DFT results

## hexagonal Y2InGaO6 (space group No. 187), [11-20] axis strained uniaxially by +2%
r²SCAN results
harmonic average of the effective mass of holes over crystal directions: 1.209 m₀
strain energy: 2.513 meV atom⁻¹
σ_uniaxial (tensile > 0): 3.011 GPa

## B2 CoFe
GGA-PBE results
density: 8.308 g/cm^3
nearest-neighbor distance averaged over all atoms: 2.461 angstrom
a: 2.841 angstrom
shortest distance between cobalt and a neighbouring atom: 2.461 angstrom
experiment: density = 8.2 g/cm³ (wairauite), a = 2.857 Å (diffraction)

## hexagonal Pd3Sn (space group No. 187), +1.2% (0001) biaxial strain
SevenNet-0 (machine-learned potential) results
mean atomic volume: 17.7 A^3/atom
experiment: unstrained Pd3Sn (Pm-3m): volume = 15.61 Å³/atom (diffraction)

## tetragonal TaSbO5 (space group No. 107), at 10 GPa
GGA-PBEsol results
theoretical minimum direct energy gap: 2.015 eV

## trigonal In2GaAs2Sb (space group No. 164), -0.8% (0001) biaxial strain
r²SCAN results
remark: without LO-TO splitting
highest-frequency Γ mode without LO–TO splitting: 151 cm-1

## rhombohedral perovskite cesium germanium iodide, +1% (11-20) biaxial strain
GW (G0W0 from PBE) results
theoretical VBM–CBM gap: 1.20 eV
experiment: unstrained CsGeI3 (R3m): band gap = 1.6 eV

## trigonal Ti2VCN2 (space group No. 164), [0001] axis strained uniaxially by +1.6%
GGA-PBE results
remark: doubtful
mean atomic volume: 9.6 A^3/atom

## monoclinic Ir2CoNi5Si8 (space group No. 6), [010] axis strained uniaxially by +2%
r²SCAN results
D(E) averaged from about 0.4 eV below to about 0.4 eV above E_F: 0.280 states/eV per atom
strain energy: 1.839 meV atom⁻¹
σ_uniaxial (tensile > 0): 1.916 GPa

## tetragonal manganese dioxide (MnO2) (space group No. 102), -3% equibiaxial strain in (001), other strain components zero
GGA-PBE results
total magnetic moment per atom: 0.00 Bohr magnetons per atom

## cubic SrNbO3, +1.2% (001) biaxial strain
GGA-PBEsol results
remark: doubtful: the k-mesh, or the interpolation on it, may be too coarse
electronic density of states at the Fermi level N(E_F): 0.245 states/eV per atom

## orthorhombic W2ZrN3 (space group No. 71)
GGA-PBEsol results
density: 13.16 g/cm^3
nearest-neighbor distance averaged over all atoms: 2.155 angstrom
a: 3.096 angstrom
b: 4.404 angstrom
lattice parameter c: 9.272 angstrom
average nearest-neighbor distance at the 6-coordinate Zr site: 2.247 angstrom

## hexagonal IrCuAl6 (space group No. 187), at 2.5 GPa
PET-MAD-S 1.6 (machine-learned potential) results
mean atomic volume: 15.0 A^3/atom

## monoclinic ordered Ga0.5In0.5Sb (space group No. 8)
PET-MAD-S 1.6 (machine-learned potential) results
mean atomic volume: 25.7 A^3/atom

## rhombohedral ordered CdSe0.5Te0.5 (space group No. 160), -1.5% (0001) biaxial strain
PET-OMat-S (machine-learned potential) results
mean atomic volume: 32.5 A^3/atom

## monoclinic ZrGe3Si2N8 (space group No. 5), +3% (001) biaxial strain
PET-OMAD-S (machine-learned potential) results
strain energy: 19.99 meV atom⁻¹
avg. in-plane stress (+ = tension): 9.199 GPa

## orthorhombic Ge2ZrTiO6 (space group No. 25)
r²SCAN results
theoretical VBM–CBM gap: 1.82 eV